Simulation summary

CsCl-type ZrIr
functional: RPBE
cell volume per atom: 18.4 Å^3/atom
observed: volume = 18.26 Å³/atom (diffraction)

ottemannite ditin trisulfide
functional: MS2
cell volume per atom: 24.2 Å^3/atom
observed: volume = 23.28 Å³/atom (diffraction)